First-principles data

With r2SCANh, we obtain for a neutral vacant indium site (Va_In) (next to 4 P) in ordered In0.6Al0.4P0.8Sb0.2 (P1) (30-site supercell) (remark: doubtful: the step to a band edge, which was taken from another method's bands, may not hold here) a calculated energy separation between the highest filled and lowest empty states of 0.000 eV.
With HSE03, we obtain for LuScB2S6 (R-3) a calculated largest energy gap near the Fermi level of 2.447 eV and a calculated energy separation between the highest filled and lowest empty states of 2.447 eV.
With HSE06@PBE, we obtain for a 2D sheet of GaS an electron affinity (EA) of 3.6 eV.
With HSE06@PBE, we obtain for a NaNCO(11-20) slab (R3m) (3.5 Å thick film) an electron affinity (EA) of 1.4 eV.
With DFT (PBE), we obtain for a MgC2(001) slab (I4/mmm) (5.6 Å thick film) a calculated lowest direct bandgap of 3.365 eV.
With MACE-MPA-0 (machine-learned potential), we obtain for a neutral vacant sulfur site (Va_S) (site 2 of 2) in LiHS (Pcca) (48-atom supercell, referenced to the pure elements) a defect formation energy of 2.4 eV.
Calculations on ordered TiNiGe0.5Si0.5 (P21/m) with DFT (PBEsol) yield a mean density of states in a window of roughly ±0.4 eV centred on EF of 0.539 states/eV per atom.
Calculations on ordered HgIn1.5Ga0.5Se4 (C2) with mBJ yield a harmonic mean of the directional hole effective masses of 0.405 m_e.
With HSE06@PBE, we obtain for K2Sn2O3 (R-3m) a calculated band gap Eg of 1.5 eV.
Experimentally, bulk InS (orthorhombic, Pnnm) has a smallest direct gap of 2.58 eV (single crystal, 10 K, optical absorption). With hybrid DFT (HSE06), we obtain for an orthorhombic InS(001) slab (5.9 Å thick film) a calculated lowest direct bandgap of 1.687 eV.
Calculations on sulfur replacing selenium (S_Se) in a sheet of Sb2SeTe2 (substituted fraction x = 1/7) with DFT (PBE) yield a calculated largest energy gap near the Fermi level of 0.788 eV and a calculated energy separation between the highest filled and lowest empty states of 0.788 eV.
With PBE+D3(BJ), we obtain for BiInSb2Te6 (Cm) a cell parameter a of 20.09 Å, a cell length b of 4.310 Å, a c lattice constant of 7.383 Å, a volumetric mass density of 6.984 g/cm³, a mean nearest-neighbour distance of 3.004 Å and a conventional-cell β of 97.52 deg.
Calculations on HfSn2Se6 (C2/m) with PBE+D3(BJ) yield an average spacing between neighboring layers of 6.057 Å.
Calculations on bismuth replacing selenium (Bi_Se) (site 3 of 3) in ordered MoSe1.5Te0.5 (P3m1) (-1.5% (0001) epitaxial strain, dopant fraction 1/12) with DFT (LDA) (remark: doubtful: it includes the strain energy of another functional's geometry) yield a substitution energy of 2.1 eV.
Calculations on ordered Sc0.75Al0.25N (Pm-3m) with DFT (r2SCAN) yield an atomic volume of 11 Å³/atom.
With hybrid DFT (HSE06), we obtain for a 2D sheet of SbN a valence band maximum below the vacuum level of 5.5 eV.
With DFT (PBEsol), we obtain for a neutral native zirconium interstitial (Zr_i) in ZrTiCSe (R3m) (28-site supercell) a mean density of states in a window of roughly ±0.4 eV centred on EF of 0.447 states/eV per atom.
With DFT (PBE), we obtain for a Sc5InN6(010) slab (Cmmm) (13.7 Å thick film) a mean nearest-neighbour distance of 2.217 Å, a distance between the top and bottom atomic planes of the slab of 11.59 Å and a shortest interatomic distance d_min of 2.167 Å.
Calculations on the (10-10) surface of AuCu3Sn4 (P-3m1) (3.7 Å film) with DFT (PBE) yield a mean density of states in a window of roughly ±0.2 eV centred on EF of 0.524 states/eV per atom.
With DFT (PBE), we obtain for magnesium replacing silver (Mg_Ag) in YAgO2 (P63/mmc) (+1.2% biaxial strain in the (0001) plane (indexed on the ordered cell), 1 in 8) a cell parameter a of 3.574 Å, a c lattice constant of 12.35 Å, an avg. dopant–NN distance (2 neighbors) of 1.943 Å and a relative change in mean atomic volume of -0.131 %.
With hybrid DFT (HSE06), we obtain for Cs2CdF4 (I4/mmm) a calculated lowest direct bandgap of 6.741 eV.
Calculations on the (110) surface of YScN2 (P4/mmm) (11.8 Å film) with DFT (r2SCAN) yield a calculated band gap Eg of 0.5 eV.
Calculations on the (100) surface of ThOS (P4/nmm) (7.9 Å film) with DFT (r2SCAN) yield an E_surf of 1.1 J/m².
Calculations on neutral antisite selenium on the tungsten sublattice (Se_W) in TaWSe4 (P-6m2) (24-site supercell) with vdW-DF-cx yield a mean density of states in a window of roughly ±0.4 eV centred on EF of 0.523 states/eV per atom.
With r2SCAN+D3(BJ), we obtain for a neutral native tellurium interstitial (Te_i) in Hf4TaS6Te4 (P-3m1) (45-site supercell) a mean density of states in a window of roughly ±0.4 eV centred on EF of 0.389 states/eV per atom.
With DFT (PBEsol), we obtain for FePI (Pmn21) a cell parameter a of 3.543 Å, a cell length b of 5.105 Å and a c lattice constant of 5.860 Å.
As measured, SnO (P4/nmm) has an electron affinity of 3.8 eV (printed film about 4 nm thick, UPS). With DFT (LDA), we obtain for a sheet of α-SnO (P4/nmm) (1 layer) an electron affinity (EA) of 2.5 eV.
Calculations on the (100) surface of La2Bi (I4/mmm) (9.3 Å film) with DFT (PBEsol) yield a work function φ of 2.9 eV.
Calculations on TaVC2 (R-3m) with optB86b-vdW yield a mean density of states in a window of roughly ±0.4 eV centred on EF of 0.423 states/eV per atom.
With MACE-MPA-0 (machine-learned potential), we obtain for a HgGeSb2(11-20) slab (R3m) (6.7 Å thick film) an E_surf of 0.2 J/m².
Calculations on arsenic replacing germanium (As_Ge) (site 4 of 4) in Si3CGe2 (Cm) (25% As-doped) with DFT (r2SCAN) yield a mean density of states in a window of roughly ±0.4 eV centred on EF of 0.171 states/eV per atom.
Calculations on the (100) surface of HfTi3 (Imm2) (9.0 Å film) with DFT (r2SCAN) yield a mean density of states in a window of roughly ±0.2 eV centred on EF of 0.811 states/eV per atom.